We ran DFT-r2SCAN on chalcopyrite NaPN2 (remark: without LO-TO splitting) and found that its highest optical phonon frequency at Γ is 1110 1/cm.
We ran PET-OMat-S (machine-learned potential) on MoCu6Al [P4/mmm, tetragonal] and found that its Hill shear modulus is 33.11 GPa, its Young's modulus (Voigt–Reuss–Hill average) is 92.28 GPa, its elastic stiffness coefficient c11 is 243.9 GPa, its elastic stiffness coefficient c12 is 43.53 GPa, its elastic stiffness coefficient c13 is 138.6 GPa and its elastic stiffness coefficient c33 is 177.0 GPa.
When rock-salt CsF [Fm-3m] (+1.6% uniaxial strain along [001]) is calculated with DFT (LDA), the cell volume per atom is 24.5 Å³ per atom. Experimentally, unstrained CsF (Fm-3m) has a volume of 27.11 Å³/atom (diffraction).
We ran DFT-r2SCAN on EuCa2Zn2 [Cmmm, orthorhombic] and found that its cell volume per atom is 30.0 Å³ per atom.